Computed values

At the r²SCAN level, ordered Ta0.5Nb0.5P (P4/mmm, no. 123) shows a density of states within about 0.2 eV of the Fermi level of 0.686 states/eV per atom.

According to GGA-PBEsol, hcp Re (P63/mmc) (+2.4% biaxial strain in the (0001) plane, other dimensions held) has a density of states within about 0.2 eV of the Fermi level of 0.890 states/eV per atom, a mean Fermi velocity of 4.543 10⁵ m/s, a Drude plasma energy (mean over directions) of 7.198 eV, a Drude plasma energy (in the basal plane) of 6.632 eV, a Drude plasma energy (along c) of 8.212 eV and a resistivity times mean free path, ρλ (mean over directions) of 5.976 10⁻¹⁶ Ω m².

At the RPBE level, α-Ta2C (P-3m1) (-1.2% biaxial strain in the (0001) plane) shows a density of states within about 0.2 eV of the Fermi level of 0.235 states/eV per atom, an energy relative to the unstrained cell of 7.243 meV/atom and a mean in-plane stress, positive in tension of -6.737 GPa.

According to LDA, NiAs-type palladium monoantimonide has a density of states within about 0.2 eV of the Fermi level of 0.438 states/eV per atom and a mean Fermi velocity of 8.264 10⁵ m/s.

At the optB88-vdW level, elemental rubidium (Rb) (Im-3m, no. 229) shows a density of states within about 0.2 eV of the Fermi level of 0.792 states/eV per atom, a mean Fermi velocity of 7.676 10⁵ m/s, a Drude plasma energy (mean over directions) of 4.278 eV and a resistivity times mean free path, ρλ (mean over directions) of 21.64 10⁻¹⁶ Ω m². Experiment gives it a plasma energy of 3.65 eV (from optical plasma edge, core polarisation neglected).

At the WC level, B2 RuTi shows a density of states within about 0.2 eV of the Fermi level of 0.269 states/eV per atom and a mean Fermi velocity of 6.586 10⁵ m/s.

At the SCAN level, TaP (P-6m2) shows a density of states within about 0.2 eV of the Fermi level of 0.148 states/eV per atom.

At the WC level, TiNb2C3 (Immm, no. 71) shows a density of states within about 0.2 eV of the Fermi level of 0.329 states/eV per atom.

At the r²SCAN level, Ti2CSn MAX phase (P6_3/mmc, no. 194) (under uniaxial strain of -2% in the [0001] direction) shows a density of states within about 0.2 eV of the Fermi level of 0.420 states/eV per atom, an energy relative to the unstrained cell of 4.820 meV/atom and a uniaxial stress, positive in tension of -5.239 GPa.

According to LDA, bcc wolfram (+1% isotropic strain within the (111) plane) has a density of states within about 0.2 eV of the Fermi level of 0.472 states/eV per atom, a mean Fermi velocity of 8.213 10⁵ m/s, a Drude plasma energy (mean over directions) of 7.976 eV, a Drude plasma energy (in the basal plane) of 7.931 eV, a Drude plasma energy (along c) of 8.064 eV and a resistivity times mean free path, ρλ (mean over directions) of 7.645 10⁻¹⁶ Ω m². As measured, W (Im-3m) has a product of resistivity and mean free path of 10.1 10⁻¹⁶ Ω m² (film, by Fuchs' model, Fuchs-Sondheimer fit of resistivity against thickness). As measured, unstrained W (Im-3m) has a plasma energy of 6.4 eV and a plasma energy of 7 eV (infrared surface-wave interferometry).

At the GGA-PBEsol level, rock-salt scandium monoselenide (Fm-3m, no. 225) (under uniaxial strain of +1.5% in the [110] direction) shows a density of states within about 0.2 eV of the Fermi level of 0.591 states/eV per atom, a mean Fermi velocity of 6.614 10⁵ m/s, a Drude plasma energy (mean over directions) of 6.042 eV, a resistivity times mean free path, ρλ (mean over directions) of 9.520 10⁻¹⁶ Ω m², an energy relative to the unstrained cell of 1.175 meV/atom and a uniaxial stress, positive in tension of 1.246 GPa.

At the LDA level, ZnBaSbF (P4/nmm, no. 129) (lattice parameters set to SrZnSbF values) shows a density of states within about 0.2 eV of the Fermi level of 0.067 states/eV per atom.

At the r²SCAN level, body-centered cubic elemental lithium (under 1 GPa) shows a density of states within about 0.2 eV of the Fermi level of 0.430 states/eV per atom and a mean Fermi velocity of 9.281 10⁵ m/s.

At the rSCAN level, PtCd (P-6m2, no. 187) shows a density of states within about 0.2 eV of the Fermi level of 0.498 states/eV per atom and a mean Fermi velocity of 7.373 10⁵ m/s.

At the r²SCAN level, TaMoC2 (R3m, no. 160) shows a density of states within about 0.2 eV of the Fermi level of 0.603 states/eV per atom, a mean Fermi velocity of 3.862 10⁵ m/s, a Drude plasma energy (mean over directions) of 4.688 eV, a Drude plasma energy (in the basal plane) of 4.528 eV, a Drude plasma energy (along c) of 4.992 eV and a resistivity times mean free path, ρλ (mean over directions) of 10.03 10⁻¹⁶ Ω m².

According to LDA, A15 V3Ge (Pm-3n) has a density of states within about 0.2 eV of the Fermi level of 1.489 states/eV per atom.

At the BLYP level, ordered Ta0.5Nb0.5C (P4/mmm, no. 123) shows a density of states within about 0.2 eV of the Fermi level of 0.346 states/eV per atom and a mean Fermi velocity of 8.314 10⁵ m/s.

According to r²SCAN, ζ′-SnAu5 has a density of states within about 0.2 eV of the Fermi level of 0.243 states/eV per atom, a Drude plasma energy (mean over directions) of 6.586 eV, a Drude plasma energy (in the basal plane) of 6.895 eV, a Drude plasma energy (along c) of 5.920 eV, a resistivity times mean free path, ρλ (mean over directions) of 12.39 10⁻¹⁶ Ω m² and a resistivity times mean free path, ρλ (in the basal plane) of 11.21 10⁻¹⁶ Ω m².

According to GGA-PBEsol, Nb2InC (P63/mmc) (on the lattice of Nb2AlC) has a density of states within about 0.2 eV of the Fermi level of 0.413 states/eV per atom.

According to GGA-PBE, Pt2Si3 (P-3m1) has a density of states within about 0.2 eV of the Fermi level of 0.445 states/eV per atom.

According to GGA-PBE, blue gold (In2Au) (under 1 GPa) has a density of states within about 0.2 eV of the Fermi level of 0.342 states/eV per atom and a mean Fermi velocity of 11.43 10⁵ m/s.

According to GGA-PBE, face-centered cubic palladium has a density of states within about 0.2 eV of the Fermi level of 2.126 states/eV per atom, a mean Fermi velocity of 2.934 10⁵ m/s, a Drude plasma energy (mean over directions) of 7.430 eV and a resistivity times mean free path, ρλ (mean over directions) of 4.144 10⁻¹⁶ Ω m². Measurements on Pd (Fm-3m) find a plasma energy of 6.5 eV (crystalline, Drude range up to 0.16 eV, damping 0.16 eV, optical).

At the r²SCAN level, HfGeN2 (P-6m2, no. 187) (remark: doubtful) shows a density of states within about 0.2 eV of the Fermi level of 0.170 states/eV per atom and a mean Fermi velocity of 2.363 10⁵ m/s.

At the r²SCAN level, AuGa2 (Fm-3m) (-1.2% uniaxial strain along [001]) shows a density of states within about 0.2 eV of the Fermi level of 0.288 states/eV per atom, a mean Fermi velocity of 11.66 10⁵ m/s, a Drude plasma energy (mean over directions) of 7.715 eV, a Drude plasma energy (in the basal plane) of 7.781 eV, a Drude plasma energy (along c) of 7.583 eV and a resistivity times mean free path, ρλ (mean over directions) of 10.69 10⁻¹⁶ Ω m².

According to GGA-PBE, rutile ruthenia (+1% strain along the [110] axis, no transverse cell relaxation) has a density of states within about 0.2 eV of the Fermi level of 0.613 states/eV per atom, an energy relative to the unstrained cell of 1.408 meV/atom and a uniaxial stress, positive in tension of 4.673 GPa.

At the r²SCAN level, LiAg2Ge (Fm-3m) shows a density of states within about 0.2 eV of the Fermi level of 0.238 states/eV per atom and a mean Fermi velocity of 10.76 10⁵ m/s.

According to LDA, CdNaSi (P4/nmm, no. 129) has a density of states within about 0.2 eV of the Fermi level of 0.377 states/eV per atom.

According to LAK, Ti2Ag (I4/mmm) (on the lattice of Ti2Cd) has a density of states within about 0.2 eV of the Fermi level of 0.878 states/eV per atom and a mean Fermi velocity of 3.060 10⁵ m/s.

According to LDA, ZrWC2 (P-6m2) has a density of states within about 0.2 eV of the Fermi level of 0.178 states/eV per atom and a mean Fermi velocity of 5.090 10⁵ m/s.

At the r²SCAN level, HfSiO (P4/nmm, no. 129) shows a density of states within about 0.2 eV of the Fermi level of 0.157 states/eV per atom.

At the LDA level, CsCl-type CdSr ([001], [110] shear strain component = +3.38%) shows a density of states within about 0.2 eV of the Fermi level of 0.639 states/eV per atom, a mean Fermi velocity of 5.909 10⁵ m/s, an energy relative to the unstrained cell of 2.694 meV/atom and a shear stress of 0.871 GPa.

According to r²SCAN, hexagonal WC (P-6m2) (+1% biaxial strain in the (0001) plane) has a density of states within about 0.2 eV of the Fermi level of 0.138 states/eV per atom, a Drude plasma energy (mean over directions) of 3.146 eV, a Drude plasma energy (in the basal plane) of 3.260 eV, a Drude plasma energy (along c) of 2.904 eV, a resistivity times mean free path, ρλ (mean over directions) of 27.40 10⁻¹⁶ Ω m² and a resistivity times mean free path, ρλ (in the basal plane) of 24.95 10⁻¹⁶ Ω m².